- antifluorite Li2Te, P = 1 GPa: GW (G₀W₀@PBE) calculated smallest direct gap 4.719 eV
- YTaO4 (space group P-4m2): HSEsol calculated smallest direct gap 4.224 eV; vs lab value: YTaO4 (C2/c): band gap = 5.0 eV (transmittance)
- w-BN (space group P63mc): revPBE+D3(BJ) calculated smallest direct gap 8.388 eV; vs lab value: BN (hexagonal layered, P63/mmc): smallest direct gap = 6.36 eV (film, 300 K, photocurrent excitation spectroscopy)
- Cd3ZnSSe3 (space group R3m): PBEsol0 calculated smallest direct gap 2.163 eV
- ScNiP (space group F-43m, cubic): DFT-LDA calculated smallest direct gap 1.479 eV
- Sr3AsSb (space group Pm-3m, cubic): HSE06 hybrid DFT calculated smallest direct gap 0.786 eV
- Cs2PbSnICl5 (space group Pmmm): HSE06 hybrid DFT calculated smallest direct gap 1.946 eV
- LaYAl2O6 (space group R32, rhombohedral), biaxially strained by -0.5% in the (0001) plane: DFT (PBE) calculated smallest direct gap 4.617 eV
- LiBr (space group P63/mmc, hexagonal): GW (G₀W₀@PBE) calculated smallest direct gap 6.994 eV; vs lab value: LiBr (NaCl structure, Fm-3m): band gap = 7.6 eV
- ScBiGa2O6 (space group R3, rhombohedral), at the lattice parameters of YBiGa2O6: PW91 calculated smallest direct gap 3.104 eV
- TlI, two-dimensional crystal: PBE0@PBE calculated smallest direct gap 4.178 eV
- KLiTa2O6 (space group Cmmm, orthorhombic): DFT (PBE) calculated smallest direct gap 2.291 eV
- zinc-blende ZnSe, -1.2% strain applied along the [110] axis: HSE06@PBE calculated smallest direct gap 2.334 eV; vs lab value: unstrained ZnSe (cubic, F-43m): band gap = 2.8 eV
- ordered W0.75Mo0.25Se2 (space group P-6m2, hexagonal): HSE06@PBE calculated smallest direct gap 1.900 eV
- AgYS2 (space group R-3m), on the lattice of NaYS2: HSE06@PBE calculated smallest direct gap 3.741 eV
- Y4Sb2Se3 (space group P-43m, cubic), at the lattice parameters of Y4Sb2Te3: r2SCANh calculated smallest direct gap 1.033 eV